DFT-LDA run on cadmium monosulfide in P6_3/mmc finished: calculated Eg^dir = 0.481 eV [experimental value: CdS (greenockite, P63mc): band gap 2.4 eV]
rev-vdW-DF2 run on GeBiSbTe4 in R3m, 2D form, 1-layer slab finished: calculated Eg^dir = 1.012 eV [experimental value: bulk GeBiSbTe4 (trigonal, R-3m): band gap 0.2 eV]
HSE run on RbAuS (rubidium gold sulfide), (100) slab, ≈10-Å-thick layer finished: calculated Eg^dir = 2.919 eV
PW91 run on Sn2Ge2SSe3 in Pm, sheet, 2 layers (remark: doubtful: the gap is so narrow that the bands may be crossed or inverted) finished: calculated Eg^dir = 0.372 eV
HSE run on half-Heusler LiCdAs in F-43m, (110) surface, 4.5 Å film finished: calculated Eg^dir = 1.667 eV
HSE06@PBE run on magnesium silicon nitride in R3m, (11-20) facet, 9.3 Å thick finished: calculated Eg^dir = 2.842 eV [experimental value: MgSiN2 (Pna21): smallest direct gap 6.35 eV (film, optical transmittance)]
optB86b-vdW run on Bi4S3Te3 in Cm finished: calculated Eg^dir = 0.440 eV [experimental value: Bi2Te1.5S1.5 (alloy, R-3m): band gap 0.2 eV (ARPES at 10-80 K)]
HSE06@PBE run on BiSbSeTe2 in C2/m, 2D form, 1-layer slab finished: calculated Eg^dir = 1.456 eV
GGA-PBE run on hafnium zirconate in Pc, (010) facet, 10.5 Å thick finished: calculated Eg^dir = 3.974 eV
PBE0@PBE run on rock-salt rubidium chloride, (001) facet, 16.3 Å thick finished: calculated Eg^dir = 6.828 eV [experimental value: bulk RbCl (Fm-3m): band gap 8.3 eV]
r²SCAN run on tin(IV) oxide in P3_121, (0001) facet, 10.4 Å thick finished: calculated Eg^dir = 2.203 eV [experimental value: bulk SnO2 (P42/mnm): band gap 3.5 eV (approximate)]
PBEsol+D3(BJ) run on 1T-stannic selenide in P-3m1 finished: calculated Eg^dir = 0.730 eV [experimental value: smallest direct gap 1.97 eV (CdI2 type, single crystal, 77 K, allowed direct transitions, optical absorption edge)]